Simulation summary

MACE-MPA-0 (machine-learned potential) run on CoInSn₂ [P6̄m2, no. 187] finished: elastic constant C44 = 23.84 GPa, Poisson's ratio (Hill average) = 0.345, longitudinal speed of sound in a polycrystal = 3.403 km/s, transverse speed of sound in a polycrystal = 1.657 km/s, elastic Debye temperature = 196.7 K
PET-OMat-S+D3(BJ) (machine-learned potential) run on BaPbZr2O6 [P4/mmm] finished: elastic constant C44 = 71.94 GPa
SevenNet-l3i5+D3(BJ) (machine-learned potential) run on ordered Mg₀.₅Cd₀.₅S [I4̄2d, no. 122] finished: elastic constant C44 = 21.63 GPa
PBE run on Au (gold) finished: elastic constant C44 = 26.23 GPa, Poisson's ratio (Hill average) = 0.438, longitudinal speed of sound in a polycrystal = 3.007 km/s, transverse speed of sound in a polycrystal = 1.002 km/s, elastic Debye temperature = 129.7 K [lab value: C44 42.3 GPa, Poisson's ratio 0.44 (polycrystal, 295 K), longitudinal speed of sound 3.355 km/s (cubic, 0 K), transverse speed of sound 1200 m/s, or 1.2 km/s (293 K, hard drawn), Debye temperature 164 K (calorimetric)]
MACE-MPA-0 (machine-learned potential) run on ordered In₀.₅Ga₀.₅N [R3̄m, no. 166] finished: elastic constant C44 = 93.12 GPa, Poisson's ratio (Hill average) = 0.287, longitudinal speed of sound in a polycrystal = 6.268 km/s, transverse speed of sound in a polycrystal = 3.425 km/s, elastic Debye temperature = 506.7 K
PET-OMAD-S (machine-learned potential) run on Pt₈In₂P [P4/mmm, no. 123] finished: elastic constant C44 = 54.15 GPa, Poisson's ratio (Hill average) = 0.371, longitudinal speed of sound in a polycrystal = 4.079 km/s, transverse speed of sound in a polycrystal = 1.845 km/s, elastic Debye temperature = 247.5 K
PET-OMAD-S (machine-learned potential) run on In₆P₃As₂Sb [P4̄m2, no. 115] finished: elastic constant C44 = 33.88 GPa, Poisson's ratio (Hill average) = 0.301, Vickers hardness (empirical estimate) = 3.823 GPa, longitudinal speed of sound in a polycrystal = 4.110 km/s, transverse speed of sound in a polycrystal = 2.195 km/s, elastic Debye temperature = 241.1 K
PET-OMat-S (machine-learned potential) run on MnFe₃Pd₄ [I4/mmm, no. 139] finished: elastic constant C44 = 87.57 GPa, Poisson's ratio (Hill average) = 0.321, longitudinal speed of sound in a polycrystal = 4.905 km/s, transverse speed of sound in a polycrystal = 2.517 km/s, elastic Debye temperature = 347.4 K
PBE run on CsCl-type ZrRu finished: elastic constant C44 = 68.95 GPa, Poisson's ratio (Hill average) = 0.305, longitudinal speed of sound in a polycrystal = 5.761 km/s, transverse speed of sound in a polycrystal = 3.050 km/s, elastic Debye temperature = 390.6 K
MACE-MPA-0 (machine-learned potential) run on CaCdAsBr [P6̄m2, no. 187] finished: elastic constant C44 = 7.46 GPa, Poisson's ratio (Hill average) = 0.405, longitudinal speed of sound in a polycrystal = 3.487 km/s, transverse speed of sound in a polycrystal = 1.395 km/s, elastic Debye temperature = 149.5 K
GFN1-xTB (tight binding) run on TlGa3AlAs5 [R3m] finished: elastic constant C44 = 19.09 GPa, Poisson's ratio (Hill average) = 0.303, longitudinal speed of sound in a polycrystal = 3.874 km/s, transverse speed of sound in a polycrystal = 2.061 km/s, elastic Debye temperature = 233.2 K
SevenNet-l3i5 (machine-learned potential) run on LaYFe₂O₆ [P3̄m1, no. 164] (remark: not the ground state) finished: elastic constant C44 = 75.58 GPa, Poisson's ratio (Hill average) = 0.352, longitudinal speed of sound in a polycrystal = 6.335 km/s, transverse speed of sound in a polycrystal = 3.026 km/s, elastic Debye temperature = 422.6 K